Simulation summary

Ba1 Cu2 Ga2 Y1 (space group P-3m1) by r²SCAN -> volume per atom 22.8 Å3/atom
SrTa2O6 (space group C2/m), +1.5% biaxial strain in the (100) plane, other dimensions held by PBEsol -> harmonic mean of the directional hole effective masses 1.223 m_e, strain energy 4.325 meV per atom, average in-plane stress (tensile positive) 3.416 GPa
monoclinic aluminium niobate, -0.75% [010] uniaxial strain by r2SCAN+D3(BJ) -> volume per atom 11.6 Å3/atom
Cd1 Cr1 O2 (space group R-3m) by PET-OMat-S (machine-learned potential) -> frequency of the lowest Γ-point optical mode (negative values denote imaginary frequencies) 41.74 cm^-1
O6 Sn1 Y2 Zn1 (space group C2/m) by SevenNet-l3i5+D3(BJ) (machine-learned potential) -> formation energy from the elements -2.56 eV per atom
Fe1 Zn12 (space group Im-3) by PET-OMat-S (machine-learned potential) (remark: without LO-TO splitting) -> highest-frequency Γ mode without LO–TO splitting 218 cm^-1
Ni1 O3 Pt1 (space group R-3) by PBEsol (remark: doubtful) -> harmonic mean of the directional hole effective masses 2.091 m_e
Hf6 Pt1 Sn1 (space group P-3) by r²SCAN -> calculated density 14.07 g/cm³, avg. NN distance r_NN 2.793 angstrom, cell length a 7.720 angstrom, unit-cell edge length c 9.499 angstrom
Cl7 Nb3 Te1 (space group P3m1) by HSE06+D3(BJ) -> calculated electronic band gap 1.61 eV
Co1 Ge1 Mn1 Rh1 (space group F-43m), uniaxial [111] strain of +2%, laterally clamped by HSE06 -> net magnetization 1.30 μB/atom [experiment: Co1 Ge1 Mn1 Rh1 (LiMgPdSn-type (Y-type) cubic Heusler, F-43m): saturation moment per atom = 1.225 μB (5 K, vibrating sample magnetometry up to 50 kOe)]
As1 K1 S3 (space group Immm) by HSE06 -> calculated density 2.376 g/cm³, avg. NN distance r_NN 2.406 angstrom, cell length a 7.113 angstrom, cell parameter along the b axis 8.649 angstrom, unit-cell edge length c 9.553 angstrom, average of the 18 shortest interatomic distances from the K site 3.938 angstrom
Ga1 Ni5 Si1 (space group P4/mmm) by SevenNet-l3i5 (machine-learned potential) -> frequency of the lowest Γ-point optical mode (negative values denote imaginary frequencies) 125.4 cm^-1
Pr2 Si1 Zn1 (space group P4/mmm) by rVV10+U (remark: doubtful) -> near-Fermi-level density of states (DOS, window half-width ≈ 0.2 eV) 0.492 states/eV per atom
IrPb (space group Cmcm) by SOGGA -> calculated electronic band gap 0.00 eV
Al2 Mg1 O6 Sn1 (space group P-3m1) by SevenNet-0 (machine-learned potential) (remark: without LO-TO splitting) -> highest-frequency Γ mode without LO–TO splitting 903 cm^-1
LiGaC4N4 (space group P-43m) by SCAN+rVV10 -> volume per atom 20.3 Å3/atom
Ir3 Mn1 (space group I4/mmm), all spins aligned parallel by HSE06 -> near-Fermi-level density of states (DOS, window half-width ≈ 0.4 eV) 0.530 states/eV per atom, DOS spin polarization near E_F 15.43 %, largest atomic spin magnetic moment 3.994 Bohr magnetons
In1 Lu3 N2 (space group P6₃/mmc) by optPBE-vdW -> volume per atom 17.6 Å3/atom
MgSn2P2 (space group R-3m) by LDA (VWN) -> near-Fermi-level density of states (DOS, window half-width ≈ 0.2 eV) 0.273 states/eV per atom
C18H14O2S2 (space group P-1), at 4 GPa by r2SCAN+D3(BJ) (remark: doubtful) -> harmonic mean of the directional hole effective masses 1.227 m_e
C2 N4 O4 S3 (space group C2/c), at 1.5 GPa by r2SCAN+D3(BJ) -> volume per atom 13.7 Å3/atom [experiment: C2 N4 O4 S3 (C2/c) at ambient pressure: volume = 15.61 Å³/atom (293 K, diffraction)]
NaCu2VS4 (space group P-42m), +1.2% uniaxial strain along [110] by TM -> CBM effective mass 3.01 m_e
Cu1 P2 Te6 Y1 (space group P-31c), constrained to the YCuP₂Se₆ lattice by rev-vdW-DF2 -> near-Fermi-level density of states (DOS, window half-width ≈ 0.4 eV) 0.430 states/eV per atom
Al1 Mg5 Ni6 (space group Immm), constrained to the Mg₅Pt₆Al lattice by HSE06 -> calculated electronic band gap 0.00 eV
Mg2 S4 Sn1 (space group I-42m) by HSE06 -> formation energy from the elements -1.04 eV per atom
C2 Cl4 N3 P1 (space group Cmcm), at 1 GPa by HSE06+D3 -> cell length a 6.979 angstrom, cell parameter along the b axis 12.69 angstrom, unit-cell edge length c 8.494 angstrom, calculated density 2.108 g/cm³, avg. NN distance r_NN 1.550 angstrom, shortest P–neighbor distance in the first coordination shell 1.607 angstrom
Co1 Ni1 Si2 (space group P2₁), applied [010]–[001] shear of +5.4% by rSCAN -> near-Fermi-level density of states (DOS, window half-width ≈ 0.2 eV) 0.390 states/eV per atom
VSn4 (space group I-42m), -1% uniaxial strain along [100] by PBEsol+DMFT -> calculated electronic band gap 0.00 eV
Cd2 Mg1 Se5 Sn2 (space group R3m), R3m chemical order, 20% hetero-pairs by PBEsol -> volume per atom 23.5 Å3/atom
Nb4W5 (space group I4/mmm) by PBEsol -> volume per atom 16.4 Å3/atom
Li1 Lu1 Ni1 Si1 (space group F-43m), constrained to the LiScNiSi lattice by r²SCAN -> avg. NN distance r_NN 2.571 angstrom, average of the 8 shortest interatomic distances from the Lu site 2.571 angstrom
Co1 Mo2 (space group I4/mcm), uniaxial [110] strain of -2.25%, laterally clamped by SevenNet-0 (machine-learned potential) -> strain energy 7.265 meV per atom, stress along the uniaxial loading direction (positive for tension) -7.704 GPa